First-principles data

formula & symmetry & measured & functional & calculated bandgap energy [eV] \\
\hline
TiVN2 & P4/mmm & - & LDA & 0.00 \\
BiSbSe$_{2}$Te & P2/m & BiSbSe2Te (alloy, R-3m): band gap = 0.26 eV (5 K, onset of infrared transmittance) & PBE+D3(BJ) & 0.32 \\